formula & symmetry & case & method & remark & result & measured \\
\hline
GeSi$_2$ & Imm2, orthorhombic & - & DFT (r2SCAN) & - & lowest optical-branch frequency at the BZ center (negative for an imaginary mode) 112.5 cm-1 & - \\
β-Sn3N4 & P63/m & -2% uniaxial strain along [0001] & CHGNet 0.3.0 (machine-learned potential) & - & volume per atom 17.4 Å³/atom & - \\
Ti$_2$CoCu & P4/mmm, tetragonal & - & EAM (force field) & - & elastic modulus C$_{44}$ 87.71 GPa; polycrystalline Poisson's ratio ν (Hill average) 0.377; polycrystalline P-wave velocity 5.112 km/s; aggregate shear-wave velocity V$_S$ 2.269 km/s; Debye temperature Θ$_D$ from the average sound velocity 313.0 K & - \\
ZnPbS$_2$ & P4mm, tetragonal & at 4 GPa & DFT (LDA) & - & calculated E$_{gap}$ 0.00 eV & - \\
KSrCO$_3$F & P-6m2, hexagonal & +2% biaxial strain in the (0001) plane, other dimensions held & DFT (PBEsol) & - & strain-induced change in total energy 4.848 meV atom⁻¹; mean biaxial stress (tension positive) 2.333 GPa & - \\
Al3GaO6 & R3 & - & DFT (PBE) & - & calculated minimum direct energy gap 4.609 eV & Al3GaO6 (alloy, R-3c): band gap = 7.88 eV (film, XPS energy-loss onset) \\
SnGeSi2O8 & P3m1 & - & DFT (PBEsol) & - & CBM effective mass 0.56 m_0 & - \\
Ru2Co2NiSi10 & R3m & +1% biaxial strain in the (0001) plane & DFT (r2SCAN) & - & volume per atom 13.7 Å³/atom & - \\
Sc$_5$InN$_6$ & Cmmm, orthorhombic & +2% biaxial strain in the (100) plane & AM05 & - & hole effective mass (harmonic mean over directions) 0.334 m_0 & - \\
TaMoS$_3$Se & P3m1, trigonal & +2% biaxial strain in the (0001) plane & rev-vdW-DF2 & - & calculated E$_{gap}$ 0.00 eV & - \\
GaAlN$_2$ & P2/m, monoclinic & - & PET-OMat-S (machine-learned potential) & - & formation energy from the elements -0.24 eV atom⁻¹ & - \\
LuTiSi$_2$O$_7$ & C2/c, monoclinic & - & hybrid DFT (HSE06) & - & maximum local spin moment 0.923 μ_B & - \\
In$_2$NP & P3m1, trigonal & +4.5% shear strain between [1-100] and [0001] & WC & - & calculated E$_{gap}$ 0.00 eV & - \\
MgZn$_5$O$_6$ & P-4m2, tetragonal & -0.75% uniaxial strain along [100] & PBE0@PBE & - & calculated minimum direct energy gap 3.374 eV & - \\
AlGaSb$_2$ & P3m1, trigonal & - & r2SCAN+D3(BJ)-ATM & - & volume per atom 28.8 Å³/atom & - \\
BaYMn$_2$O$_5$ & P4/mmm, tetragonal & - & PET-OMat-S (machine-learned potential) & not the ground state & volume per atom 13.7 Å³/atom & BaYMn2O5 (P4/nmm): volume = 13.08 Å³/atom (diffraction) \\
Cd$_2$PbSnS$_4$ & Cmmm, orthorhombic & - & DFT (PBE) & doubtful: it includes the strain energy of another functional's geometry & formation energy from the elements -0.45 eV atom⁻¹ & - \\
TaRu$_2$Co$_3$ & P3m1, trigonal & - & DFT (PBEsol) & - & volumetric mass density 12.25 g/cm^3; average nearest-neighbor distance 2.502 angstrom; a 2.665 angstrom; c-axis lattice parameter 12.34 angstrom; Ta-site bond length averaged over the 12 nearest neighbours 2.705 angstrom & - \\
Al$_4$P$_3$As & Amm2, orthorhombic & -1% biaxial strain in the (001) plane & PET-MAD-S 1.6 (machine-learned potential) & - & volume per atom 20.9 Å³/atom & - \\
Fe$_5$Co$_3$Pt$_2$ & R-3m, rhombohedral & - & EAM (force field) & - & elastic modulus C$_{44}$ 65.77 GPa & - \\
Sn5S7Se3 & P3m1 & P3m1 order with 20% unlike pairs & WC & - & calculated E$_{gap}$ 0.70 eV & Sn5S7Se3 (alloy, P-3m1): band gap = 1.8 eV (indirect absorption edge at 5-300 K) \\
hexagonal boron nitride & - & -2.4% uniaxial strain along [1-100], other dimensions held & rev-vdW-DF2 & - & strain-induced change in total energy 14.90 meV atom⁻¹; tension-positive uniaxial stress -22.38 GPa & - \\
LuYSc2O6 & Imm2 & - & DFT (PBEsol) & - & lowest optical-branch frequency at the BZ center (negative for an imaginary mode) -106.3 cm-1; average high-frequency dielectric constant 4.769; long-wavelength index of refraction (isotropic average) 2.184 & - \\
InGaSSe & - & isolated sheet, -1.5% biaxial strain in its plane & hybrid DFT (HSE06) & doubtful & CBM depth below vacuum 3.62 eV & - \\
Sn$_2$STe & R-3m, rhombohedral & - & RPBE & - & volume per atom 30.0 Å³/atom & - \\
PtNi3Al4 & R3 & at 6 GPa & DFT (PBE) & - & DOS near E$_F$ (about ±0.2 eV) 0.242 states/eV per atom & - \\
KInP$_2$S$_7$ & C2, monoclinic & +3% biaxial strain in the (010) plane, other dimensions held & MS2 & - & calculated minimum direct energy gap 2.594 eV & - \\
YAlN$_2$ & R-3m, rhombohedral & - & PET-OMat-S (machine-learned potential) & - & Hill shear modulus 80.27 GPa; E$_{Hill}$ 209.2 GPa; elastic modulus C$_{11}$ 311.6 GPa; elastic modulus C$_{12}$ 128.0 GPa; elastic modulus C$_{13}$ 82.79 GPa; elastic modulus C$_{33}$ 386.8 GPa & - \\
Ga2AlN3 & P3m1 & +1.5% biaxial strain in the (0001) plane & SevenNet-l3i5+D3(BJ) (machine-learned potential) & - & strain-induced change in total energy 6.411 meV atom⁻¹; mean biaxial stress (tension positive) 5.985 GPa & - \\
akimotoite (MgSiO3) & R-3 & +2% uniaxial strain along [0001] & r2SCAN+rVV10 & - & volume per atom 8.8 Å³/atom & unstrained MgSiO3 (R-3): volume = 8.75 Å³/atom (diffraction) \\
SnSi$_3$C$_4$ & Amm2, orthorhombic & +0.8% uniaxial strain along [100] & DFT (PBEsol) & - & volume per atom 11.7 Å³/atom & - \\
Ge$_3$Si & P3m1, trigonal & +1.5% biaxial strain in the (0001) plane & Tersoff (force field) & - & volume per atom 22.5 Å³/atom & - \\